Calculated properties

Within revPBE+D3, Ti₂CS MAX phase is found to have an enthalpy of formation of -1.43 eV atom⁻¹.

wurtzite cadmium sulfide (space group P6₃mc, No. 186) was studied in revPBE+D3, where its aggregate shear modulus equals 13.8 GPa, its polycrystalline elastic modulus E equals 38.4 GPa, its isotropic Poisson ratio ν equals 0.391, its elastic constant C11 equals 77.8 GPa, its elastic constant C12 equals 52.1 GPa and its elastic constant C13 equals 45.0 GPa. Experimentally, it has a shear modulus of 15 GPa, a Young's modulus of 45 GPa, a Poisson's ratio of 0.38 (hexagonal, polycrystal, 293 K), a C11 of 84.31 GPa (hexagonal, single crystal, 298 K), a C12 of 58.1 GPa (hexagonal, single crystal) and a C13 of 47.9 GPa (hexagonal, single crystal, 293 K, ultrasonic).

rock-salt barium oxide was studied in PBE0 (remark: without LO-TO splitting), where its highest-frequency Γ mode without LO–TO splitting equals 100 cm-1. In the lab, it shows a highest zone-centre phonon of 146 cm⁻¹ (infrared TO mode).

Within r2SCANh, α-boron suboxide is found to have an aggregate shear modulus of 224 GPa, a polycrystalline elastic modulus E of 513 GPa, an isotropic Poisson ratio ν of 0.145, an elastic constant C11 of 628 GPa, an elastic constant C12 of 129 GPa and an elastic constant C13 of 48.3 GPa. Experimentally, it has a shear modulus of 198 GPa (ceramic, 298 K, with <1% B2O3, extrapolated to zero porosity) and a Young's modulus of 484 GPa (polycrystal, 99% dense, pulse-echo ultrasound).

Within PBE0, KPb2Cl5 (space group P21/c) (remark: it relaxed far from the starting structure) is found to have a cell volume per atom of 28.6 A^3/atom. As measured, it has a volume of 27.44 Å³/atom (diffraction).

Within r2SCAN+D3, cubic AuIn₂ (space group Fm-3m, No. 225) is found to have a cell parameter a of 6.527 Å. Experiment gives AuIn2 (Fm-3m) a = 6.51 Å (CaF2 type).

orthorhombic CsHoZnTe₃ (space group Cmcm, No. 63) was studied in GGA-PBEsol, where its enthalpy of formation equals -1.08 eV atom⁻¹.

Ba5Ta4O15 (space group P-3m1) (on the r2SCAN structure) was studied in PBE0, where its calculated minimum direct band gap equals 5.32 eV.

spinel cadmium indium sulfide was studied in revPBE+D3, where its enthalpy of formation equals -0.67 eV atom⁻¹.

GaP (gallium phosphide) was studied in PET-MAD (a learned potential that was trained on r2SCAN), at its own relaxed structure and not DFT's, where its enthalpy of formation equals -0.52 eV atom⁻¹. As measured, it has a formation enthalpy of -24 kcal/mol (298 K).

Within HSE, triclinic Pb₂V₂O₅(SeO₃)₂ (space group P-1, No. 2) (based on the r2SCAN crystal structure) is found to have a calculated minimum direct band gap of 3.70 eV.

Within BLYP, tetragonal scheelite bismuth vanadate (space group I4₁/a, No. 88) is found to have an enthalpy of formation of -2.04 eV atom⁻¹.

trigonal Sr₅Nb₄O₁₅ (space group P-3c1, No. 165) was studied in r2SCANh, where its cell parameter a equals 5.657 Å and its c-axis length equals 22.917 Å. Experiment gives it a = 5.655 Å (powder X-ray diffraction).

aragonite-type strontium carbonate was studied in PET-MAD (a learned potential that was trained on r2SCAN), at its own relaxed structure and not DFT's, where its cell volume per atom equals 12.9 A^3/atom. As measured, SrCO3 (Pnma) has a volume of 12.95 Å³/atom (diffraction).

Within r2SCAN0, dhcp lanthanum (space group P6₃/mmc, No. 194) is found to have an aggregate shear modulus of 12.1 GPa, a polycrystalline elastic modulus E of 31.1 GPa, an isotropic Poisson ratio ν of 0.288, an elastic constant C11 of 43.6 GPa, an elastic constant C12 of 19.7 GPa and an elastic constant C13 of 12.2 GPa. In the lab, it shows a shear modulus of 14.71 GPa, a Young's modulus of 38 GPa (dhcp) and a Poisson's ratio of 0.29 (polycrystal, 298 K).

Within PET-MAD, Reuss's bound at 300 K, on a structure that the potential relaxed and DFT didn't, orthorhombic Re₂P (space group Pnma, No. 62) is found to have a K0 of 237 GPa. In the lab, Re2P (Pnma) shows a bulk modulus of 304 GPa (powder).